Calculated properties

Q: What does r²SCAN-L give for TaSi (Pnma, No. 62)?
A: The density of states N(E) averaged over approximately E_F ± 0.2 eV is 0.506 states/eV per atom.

Q: What does optB86b-vdW give for Sc4CB (P2/m, No. 10) (same cell size and shape as Sc4CN)?
A: The density of states N(E) averaged over approximately E_F ± 0.2 eV is 1.023 states/eV per atom.

Q: What does DFT (r2SCAN) give for Au2TaMg (Pmmm, No. 47) (same cell size and shape as MgTaIr2)?
A: The density of states N(E) averaged over approximately E_F ± 0.2 eV is 0.594 states/eV per atom and the average v_F is 5.078 10⁵ m/s.

Q: What does vdW-DF-cx give for NbTaSi2P2 (P4mm, No. 99)?
A: The density of states N(E) averaged over approximately E_F ± 0.2 eV is 0.239 states/eV per atom.

Q: What does DFT-PBEsol give for TiNbZn2 (P4/mmm) (-2% uniaxial strain along [100])?
A: The density of states N(E) averaged over approximately E_F ± 0.2 eV is 0.687 states/eV per atom, the average v_F is 3.857 10⁵ m/s, the energy difference ΔE with respect to the unstrained lattice is 2.290 meV/atom and the stress along the uniaxial loading direction (positive for tension) is -2.375 GPa.

Q: What does optB88-vdW give for Mg2YIr2 (I4/mmm)?
A: The density of states N(E) averaged over approximately E_F ± 0.2 eV is 0.372 states/eV per atom.

Task: estimate the DFT (LDA) result for D03 GaFe3 (Fm-3m, No. 225) ([001], [110] shear strain component = +4.5%).
Answer: density of states N(E) averaged over approximately E_F ± 0.2 eV 0.956 states/eV per atom, average v_F 2.251 10⁵ m/s, spin polarization P close to the Fermi level -42.50 % and largest on-site spin moment 2.403 Bohr magnetons
Experiment gives unstrained GaFe3 (Fm-3m) an ordered moment of 2.5 μB (for Fe).

Q: What does WC give for Al3Fe2Mn (P4/mmm, No. 123) (at p = 8 GPa)?
A: The density of states N(E) averaged over approximately E_F ± 0.2 eV is 0.911 states/eV per atom, the spin polarization P close to the Fermi level is -70.68 % and the largest on-site spin moment is 2.013 Bohr magnetons.

Task: estimate the DFT-PBEsol result for SnHfCu (P63mc, No. 186).
Answer: density of states N(E) averaged over approximately E_F ± 0.2 eV 0.350 states/eV per atom, polarization-averaged intraband plasma energy 3.145 eV, Drude plasma frequency for light polarized in the basal plane 2.232 eV, c-axis unscreened plasma energy 4.439 eV, direction-averaged ρλ 22.95 10⁻¹⁶ Ω m² and in-plane ρ_0 × λ (⊥ c) 42.83 10⁻¹⁶ Ω m²

Q: What does DFT (LDA) give for Ti3Sc (P63/mmc, No. 194)?
A: The density of states N(E) averaged over approximately E_F ± 0.2 eV is 1.074 states/eV per atom.

Q: What does HISS+SOC give for Ti2Y (R-3m, No. 166)?
A: The density of states N(E) averaged over approximately E_F ± 0.2 eV is 0.696 states/eV per atom and the average v_F is 3.062 10⁵ m/s.

Task: estimate the hybrid DFT (HSE06) result for MgCu2Ga (P4/mmm) (+1.2% shear strain between [100] and [001]).
Answer: density of states N(E) averaged over approximately E_F ± 0.2 eV 0.233 states/eV per atom, average v_F 11.81 10⁵ m/s, energy difference ΔE with respect to the unstrained lattice 0.308 meV/atom and shear component of the stress tensor 0.679 GPa

Q: What does DFT-PBEsol give for zirconium digermanide (ZrGe2) (Cmcm, No. 63)?
A: The density of states N(E) averaged over approximately E_F ± 0.2 eV is 0.260 states/eV per atom.

Task: estimate the BEEF-vdW result for Nb3Zn (Pm-3n).
Answer: density of states N(E) averaged over approximately E_F ± 0.2 eV 1.440 states/eV per atom

Task: estimate the DFT-PBEsol result for NiMn5 (P-62m, No. 189).
Answer: density of states N(E) averaged over approximately E_F ± 0.2 eV 1.280 states/eV per atom, isotropic shear modulus μ (Hill approximation) 132.2 GPa, Hill-averaged Young's modulus 346.3 GPa, elastic constant C11 470.6 GPa, elastic constant C12 254.2 GPa and elastic constant C13 178.6 GPa

Task: estimate the optB88-vdW result for ScPdAg (Cmcm).
Answer: density of states N(E) averaged over approximately E_F ± 0.2 eV 0.499 states/eV per atom